Simulation summary

| Formula | Symmetry | System | Functional | Remark | Result | experiment |
|---|---|---|---|---|---|---|
| Tl3InTiGeO10 | Pmc21 | - | HSE06 hybrid DFT | - | formation enthalpy -1.44 eV per atom | - |
| rhombohedral CrVO$_3$ | R$\bar{3}$, No. 148 | - | HSE06 hybrid DFT | - | theoretical electronic band gap 2.74 eV | - |
| ScNbN | P4/nmm | (111) surface | r2SCAN meta-GGA | - | surface energy per unit area 1.72 J m-2 | - |
| hexagonal Cu$_3$Sc$_2$InO$_6$ | P6$_3$/mcm, No. 193 | - | r2SCAN meta-GGA | - | theoretical electronic band gap 2.08 eV | - |
| monoclinic Mg$_2$Nb$_2$O$_7$ | C2/m, No. 12 | - | r2SCANh | - | formation enthalpy -2.95 eV per atom | - |
| monoclinic BaSr$_9$Be$_4$Ti$_2$N$_{12}$ | P2$_1$/m, No. 11 | - | r2SCAN meta-GGA | - | formation enthalpy -1.15 eV per atom | - |
| orthorhombic La$_3$MnSi$_5$ | Fdd2, No. 43 | - | r2SCAN meta-GGA | - | incompressibility 84 GPa | - |
| LiGaO2 | I41/amd | - | r2SCAN meta-GGA | - | r2SCAN electronic dielectric constant 3.69 | LiGaO2 (Pna21): electronic permittivity = 2.93 (along b, by spectroscopic ellipsometry) |
| monoclinic Ag$_2$Te$_3$O$_8$ | P2$_1$/c, No. 14 | - | the study of doping limits (r2SCAN, against HSE06's band edges) | - | VBM-referenced Fermi energy at the hole-doping limit 1.20 eV | - |
| orthorhombic PbZrO$_3$ | Amm2, No. 38 | - | r2SCAN meta-GGA | - | volume 14.7 Å3/atom | volume = 14.36 Å³/atom (diffraction) |
| LuV31C31H | C2/m | - | r2SCAN meta-GGA | - | crystallographic density D$_x$ 6.10 g/cm3; signed distance to the hull of all other phases (positive above) 87 meV/atom; cohesive energy 6.58 eV per atom; N(E$_F$) 0.51 per eV per atom | - |
| monoclinic ErScNi | Pm, No. 6 | (101) surface plane, NSP calculation | r2SCAN+rVV10 | - | surface energy per unit area 1.50 J m-2 | - |
| tetragonal Hf$_6$Ge$_7$Se$_7$ | I4/mmm, No. 139 | - | r2SCAN meta-GGA | - | crystallographic density D$_x$ 9.12 g/cm3; signed distance to the hull of all other phases (positive above) 91 meV/atom; cohesive energy 5.08 eV per atom; N(E$_F$) 0.16 per eV per atom | - |
| MnFe2HfSb(PO4)6 | P1 | - | r2SCAN+U | - | formation enthalpy -2.38 eV per atom | - |
| trigonal TiTa$_2$C$_3$ | P$\bar{3}$m1, No. 164 | - | r2SCAN meta-GGA | - | incompressibility 310 GPa | - |
| orthorhombic ThTcCoSi$_2$ | Cccm, No. 66 | (310) surface plane | r2SCAN meta-GGA | - | surface energy per unit area 1.81 J m-2 | - |
| hexagonal VWC$_2$ | P6$_3$/mmc, No. 194 | (10$\bar{1}$2) surface plane | r2SCAN meta-GGA | - | E$_{vac}$ − E$_F$ 4.26 eV | - |
| cubic In$_3$Bi | Pm$\bar{3}$m, No. 221 | - | r2SCAN+rVV10 | - | volume 27.7 Å3/atom | - |
| monoclinic Hf$_5$ZrN$_5$ | C2/m, No. 12 | (20$\bar{1}$) surface plane | r2SCAN meta-GGA | - | surface energy per unit area 1.72 J m-2 | - |
| hcp Mg | - | - | r2SCAN meta-GGA | - | formation enthalpy 0.00 eV per atom | - |
| Zr3C | P-3m1 | (0001) surface | r2SCAN+rVV10 | - | surface energy per unit area 1.87 J m-2 | - |
| cubic RaTaO$_3$ | Pm$\bar{3}$m, No. 221 | (221) surface plane | r2SCAN meta-GGA | - | surface energy per unit area 1.18 J m-2 | - |
| orthorhombic TiSe$_3$ | Pcca, No. 54 | - | rev-vdW-DF2 | - | crystallographic density D$_x$ 5.37 g/cm3; signed distance to the hull of all other phases (positive above) 28 meV/atom; N(E$_F$) 0.21 per eV per atom | - |
| monoclinic K$_6$Bi$_2$O | C2/m, No. 12 | (100) surface plane | RPBE | on (100), next to K and O | RPBE energy of H$_2$ fragments coadsorbed on neighboring sites -0.69 eV | - |